Calculated properties

## ordered In0.25Ga0.25Al0.5Sb (Cm)
r2SCAN results
ρ: 4.916 g/cm^3
mean nearest-neighbour distance: 2.680 Å
a-axis lattice constant: 14.66 Å
cell parameter along the b axis: 4.425 Å
unit cell dimension c: 7.673 Å
conventional unit cell angle β: 99.99 degrees

## hexagonal MgTiAu$_{2}$ (P6$_{3}$/mmc, hexagonal)
PBEsol+DMFT results
largest lasting magnetic moment of any d shell in the paramagnetic regime: 0.403 μB
maximum instantaneous local moment of a d shell: 1.768 μB
quasi-particle mass in units of the bare band mass: 1.368

## cubic NaMoAl$_{2}$F$_{6}$ (Fm$\bar{3}$m, cubic)
SevenNet-0 (machine-learned potential) results
remark: without LO-TO splitting
top zone-centre optical mode: 527 1/cm

## rhombohedral Ge$_{2}$O$_{3}$ (R$\bar{3}$, rhombohedral)
r2SCAN+rVV10 results
remark: doubtful: two programs disagree under rVV10
unit cell dimension c: 19.57 Å

## tetragonal Ba$_{2}$Cu$_{2}$CoO$_{2}$S$_{2}$ (I4/mmm, tetragonal), at 12 GPa
PBEsol+SOC results
electronic DOS in a window of about ±0.2 eV centered on the Fermi energy: 0.330 states/eV per atom
maximum site-projected spin moment: 1.470 μB
largest single-atom μ$_{orb}$ (magnitude): 0.058 μB
experiment: Ba2Cu2CoO2S2 (I4/mmm) at ambient pressure: ordered moment = 4.45 μB (for Co, powder neutron diffraction)

## SrAg2Te2 (P-3m1)
AM05 results
lowest zone-center optical phonon frequency (negative if imaginary): 38.27 1/cm

## hexagonal LaHBrI (P6$_{3}$mc, hexagonal)
PET-MAD-S 1.6+D3(BJ) (machine-learned potential) results
elastic stiffness c44: 6.85 GPa
Hill-averaged Poisson ratio: 0.240

## α-V2O5 (Pmmn), +1.5% shear strain between [010] and [100]
r2SCAN+D3(BJ)-ATM results
lowest zone-center optical phonon frequency (negative if imaginary): 65.31 1/cm
⟨ε$_{∞}$⟩: 5.135
long-wavelength refractive index n$_{∞}$ averaged over polarisation directions: 2.266
experiment: unstrained V2O5 (Pmmn): electronic permittivity = 4, refractive index = 2.42

## AlCl3 (R-3), at 6 GPa
rVV10 results
atomic volume: 19.1 Å³ per atom
experiment: AlCl3 (C2/m) at ambient pressure: volume = 22.09 Å³/atom (diffraction)

## tetragonal Ag$_{2}$WS$_{4}$ (silver tungsten sulfide) (I$\bar{4}$2m, tetragonal)
r2SCAN+rVV10 results
ρ: 5.226 g/cm^3
mean nearest-neighbour distance: 2.318 Å
a-axis lattice constant: 5.911 Å
unit cell dimension c: 9.601 Å
mean bond length at the Ag site for 4-fold coordination: 2.520 Å

## tetragonal CeY$_{3}$Ag$_{2}$ (P4/mmm, tetragonal)
r2SCAN results
remark: doubtful: the average over energy may be far from the value at the Fermi level itself, and can even change the other way
electronic DOS in a window of about ±0.4 eV centered on the Fermi energy: 1.415 states/eV per atom

## monoclinic K$_{2}$GeBr$_{4}$ (C2/m, monoclinic)
B3PW91 results
calculated direct band gap: 3.802 eV

## Ti3Mo2Rh (P4/mmm)
rev-vdW-DF2 results
enthalpy of formation: -0.37 eV per atom

## orthorhombic CoPt$_{3}$O$_{6}$ (Cmmm, orthorhombic)
r2SCANh results
remark: not the ground state
maximum site-projected spin moment: 2.720 μB

## tetragonal MgCd$_{2}$S$_{3}$ (I$\bar{4}$m2, tetragonal), uniaxially strained by +1.5% along [001]
r2SCAN results
lowest zone-center optical phonon frequency (negative if imaginary): 51.65 1/cm
average κ$_{L}$ at 300 K: 9.937 W/(m·K)
κ$_{L}$ perpendicular to c at 300 K: 10.88 W/(m·K)
average κ$_{L}$ at 300 K (isotopically pure): 10.24 W/(m·K)

## rhombohedral Zr$_{2}$GaC (R3m, rhombohedral)
PBEsol results
remark: without LO-TO splitting
top zone-centre optical mode: 587 1/cm